Cd3Be3SSe5 (P3m1, #156), -4.5% equibiaxial strain in (0001) by PET-MAD-S 1.6+D3(BJ) (machine-learned potential) => V/N 20.3 Å³/atom
Mo by DFT-PBE => V/N 15.8 Å³/atom [lab value: volume = 15.59 Å³/atom (diffraction)]
NaScHf2O6 (I-42m, #121) by DFT-PBE => V/N 12.7 Å³/atom
PbSiGe2 (P-4m2, #115), uniaxial strain ε = +1.2% along [100] by DFT (LDA) => V/N 24.6 Å³/atom
PtCo2Ni (P3m1, #156), uniaxial strain ε = -1.6% along [1-100] by MACE-MPA-0 (machine-learned potential) => V/N 12.4 Å³/atom
cubic perovskite CsPbF3 by DFT-r2SCAN => V/N 22.6 Å³/atom [lab value: volume = 21.77 Å³/atom (diffraction)]
GeBiSbTe4 (I-4m2), at 2 GPa by DFT-PBE => V/N 31.7 Å³/atom
SnSiN2O (Cc, #9) by MACE-MPA-0 (machine-learned potential) => V/N 15.4 Å³/atom
AuHg3 (Pm-3n, #223) by DFT-PBEsol => V/N 20.9 Å³/atom
MgZn2-type HfAl2, -0.8% equibiaxial strain in (0001) by PET-MAD-S 1.6 (machine-learned potential) => V/N 16.8 Å³/atom
MoCr6Co (P-6m2, #187) by DFT-PBEsol => V/N 11.8 Å³/atom
CdZn2S2Se (I-4m2, #119) by DFT-PBEsol => V/N 22.0 Å³/atom